Simulation summary

formula, space group, experiment, method, remark, E_form [eV atom⁻¹]
δ-GaSe, -, GaSe (P-6m2): formation enthalpy -159 kJ/mol (298 K), PET-OMAD-S (machine-learned potential), doubtful: it includes the strain energy of another functional's geometry, -0.55
YTaSe₄, P6̄m2, -, r2SCAN+rVV10, doubtful: it includes the strain energy of another functional's geometry, -1.02
W2MoO6, P3m1, -, r2SCAN+rVV10, -, -2.09
Ni₄MgSi, P6̄m2, -, PBEsol, -, -0.28